DFT results

compound & space group & case & functional & remark & volume [Å³ per atom] & experimental value \\
\hline
monoclinic Ga$_7$As$_3$Sb$_4$ & Cm & - & PET-OMAD-S (machine-learned potential) & - & 25.9 & - \\
trigonal MgPb$_2$S$_2$Se & P$\bar{3}$m1 & - & PET-OMat-S (machine-learned potential) & - & 24.7 & - \\
TlIn & Imma & - & PET-MAD-S 1.6 (machine-learned potential) & - & 28.3 & - \\
ScTaO4 & P-4m2 & - & MACE-MPA-0 (machine-learned potential) & - & 10.8 & - \\
brookite TiO$_2$ & Pbca & (010)-plane biaxial strain: -1.6% & PBEsol & - & 10.5 & unstrained TiO2 (Pbca): volume = 10.72 Å³/atom (diffraction) \\
rhombohedral CdSiAs$_2$ & R3m & (0001)-plane biaxial strain: -1.2% & PET-MAD-S 1.6 (machine-learned potential) & - & 24.6 & - \\
BaInCrF7 & C2/c & - & PBE+U & - & 15.5 & - \\
trigonal CdS & P3m1 & (0001)-plane biaxial strain: -1.5% & PBEsol & - & 24.4 & unstrained CdS (F-43m): volume = 24.81 Å³/atom (diffraction) \\
half-Heusler BiCoZr & - & - & PBEsol & - & 19.3 & - \\
W3MoTe8 & P-6m2 & -3% biaxial strain in the (0001) plane & rev-vdW-DF2 & - & 24.3 & - \\
tetragonal Zn$_2$SeTe & P$\bar{4}$m2 & - & PBEsol & - & 25.1 & - \\
stannite Cu2HgGeS4 & I-42m & +1% biaxial strain in the (001) plane & PBEsol & - & 19.6 & unstrained Cu2HgGeS4 (I-42m): volume = 19.84 Å³/atom (diffraction) \\
TaNbCN & P4/mmm & +2.4% biaxial strain in the (100) plane & PBEsol & - & 11.1 & - \\
beta-AlCuO$_2$ & - & (010)-plane biaxial strain: +1% & PBEsol & - & 11.0 & unstrained AlCuO2 (R-3m): volume = 10.04 Å³/atom (diffraction) \\
orthorhombic SnSi & I2$_1$2$_1$2$_1$ & - & GFN1-xTB (tight binding) & doubtful: it relaxed to a cell whose proportions differ from the given one's by over 8% & 25.2 & - \\
CaAl2ZrO6 & R32 & - & SevenNet-l3i5 (machine-learned potential) & - & 10.1 & - \\
orthorhombic Zn$_3$SSe$_2$ & Cmc2$_1$ & (100)-plane biaxial strain: -1.5% & r²SCAN & - & 21.3 & - \\
monoclinic B$_2$NP & C2/m & 1.5 GPa & PBE+D3(BJ) & - & 11.5 & - \\
trigonal TiSi$_3$C$_4$ & P3m1 & - & PET-OMat-S (machine-learned potential) & - & 11.2 & - \\
trigonal VTi$_2$CN$_2$ & P$\bar{3}$m1 & - & SevenNet-0 (machine-learned potential) & - & 9.6 & - \\
orthorhombic Pd$_2$GeSi & Pmc2$_1$ & - & PET-OMAD-S (machine-learned potential) & - & 15.2 & - \\
trigonal Ga$_4$Li$_4$SSe$_7$ & P3m1 & - & PBE+D3(BJ) & - & 19.8 & - \\
rocksalt LiCl & Fm$\bar{3}$m & (111)-plane biaxial strain: +2% & PBEsol & - & 16.7 & unstrained LiCl (Fm-3m): volume = 17.00 Å³/atom (diffraction) \\
ZrTiH2 & Pmmm & -1% biaxial strain in the (010) plane & PBE & - & 11.5 & - \\